lanarkite-type Pb<sub>2</sub>MoO<sub>5</sub>, +2% uniaxial strain along [010], other dimensions held | DFT-LDA | electron effective mass 1.13 m_0
Li2In3Sn2Pb [Pmmm], +0.75% biaxial strain in the (001) plane | GGA-PBE | total density of states (TDOS) at E<sub>F</sub> 0.463 states/eV per atom | mean biaxial stress (tension positive) 0.197 GPa
BaPbO3 [Imma], -0.5% uniaxial strain along [100] | r²SCAN | V/N 16 Å³ per atom [expt.: unstrained BaPbO3 (Imma): volume 15.44 Å³/atom (diffraction)]
TlBiO<sub>3</sub> [Pbcm, orthorhombic] | r²SCAN | ΔH<sub>f</sub> -0.7 eV/atom
cubic WO<sub>3</sub>, +2.4% uniaxial strain along [111], other dimensions held | MACE-MPA-0 (machine-learned potential) | lowest zone-center optical phonon frequency (negative if imaginary) -164.1 1/cm
CsCl-type SnSb [Pm-3m] | rSCAN | density of electronic states g(E) within roughly 0.2 eV on either side of the Fermi level 0.564 states/eV per atom | mean Fermi velocity ⟨v<sub>F</sub>⟩ 13.22 10⁵ m/s
HfTaPtZn [P4mm, tetragonal] | r²SCAN | V/N 17 Å³ per atom
FePtPdNi [Pmmm, orthorhombic], -1% uniaxial strain along [001] | PET-OMat-S (machine-learned potential) | energy relative to the unstrained structure 0.636 meV atom⁻¹ | uniaxial stress (tension positive) -1.509 GPa
Ga<sub>2</sub>Al<sub>2</sub>PAs<sub>3</sub> [P-4m2, tetragonal] | r²SCAN (remark: doubtful) | electron effective mass 0.33 m_0
Hg<sub>2</sub>PCl [R3m, rhombohedral], on the lattice of Hg2AsCl | DFT-LDA | density of electronic states g(E) within roughly 0.2 eV on either side of the Fermi level 0.129 states/eV per atom
B20 RuGe [P213], -1.5% biaxial strain in the (001) plane | GGA-PBEsol (remark: without LO-TO splitting) | highest Γ-point phonon frequency 308 1/cm
K<sub>2</sub>As<sub>4</sub>S<sub>7</sub> [C2/c, monoclinic], on the lattice of K2Sb4S7 | r²SCAN | mean nearest-neighbour distance 2.396 Å | mean first-shell distance ⟨R⟩ for the As site 2.406 Å
Mo<sub>4</sub>As<sub>3</sub>P [C2, monoclinic], -0.5% biaxial strain in the (100) plane | PET-OMat-S (machine-learned potential) | V/N 16 Å³ per atom
Al$_4$GaInN$_6$ [P3m1], ε$_{biax}$ = +2.4% in the (11-20) plane | GGA-PBEsol | V/N 12 Å³ per atom
TeMoO<sub>6</sub> [Amm2, orthorhombic], at 6 GPa | GGA-PBEsol | calculated band gap E<sub>g</sub> 0.0 eV
GeSi<sub>5</sub>C<sub>5</sub>Sn [R3, rhombohedral], -2% biaxial strain in the (0001) plane | GGA-PBE | electron effective mass 0.39 m_0
TaSnTe4, sheet, +1% biaxial strain in its plane | GGA-PBE (remark: doubtful) | density of electronic states g(E) within roughly 0.2 eV on either side of the Fermi level 0.293 states/eV per atom
CuSe [P42/mmc] | GGA-PBE | ΔH<sub>f</sub> -0.1 eV/atom [expt.: CuSe (P63/mmc): formation enthalpy -39.5 kJ/mol, or -0.205 eV/atom (298 K)]
Co [Fm-3m, cubic], +2.4% biaxial strain in the (001) plane | GGA-PBE | crystal density 8.763 g/cm^3 | mean nearest-neighbour distance 2.488 Å | minimum first-shell coordination distance d<sub>min</sub> of Co 2.488 Å | maximum first-shell Co–neighbour separation r<sub>max</sub> 2.555 Å | lattice strain Δd/d<sub>0</sub> of the (001) planes -3.014 % [expt.: unstrained Co (fcc, Fm-3m): density 8.8 g/cm³ (298 K)]
Na<sub>3</sub>PS<sub>2</sub>Se<sub>2</sub> [Fmm2, orthorhombic] | DFT-LDA | V/N 21 Å³ per atom
ReSTe [P-6m2] | PBE+D3(BJ) | single-crystal elastic constant C33 68.93 GPa | single-crystal elastic constant C44 26.06 GPa | Poisson's ratio (Voigt–Reuss–Hill average) 0.313
Mo₂VReS₈ (molybdenum vanadium rhenium sulfide) [Pmm2, No. 25], -1.2% (010) biaxial strain | r2SCAN+D3(BJ) | density of electronic states g(E) within roughly 0.4 eV on either side of the Fermi level 0.395 states/eV per atom | energy relative to the unstrained structure 3.879 meV atom⁻¹ | mean biaxial stress (tension positive) -2.909 GPa
VZr<sub>3</sub>N<sub>4</sub> [Cmmm, orthorhombic] | GGA-PBE | ΔH<sub>f</sub> -1.5 eV/atom
LaYGeI<sub>2</sub>, freestanding sheet, -1.5% biaxial strain in its plane | GGA-PBE (remark: doubtful) | CBM depth below vacuum 4.5 eV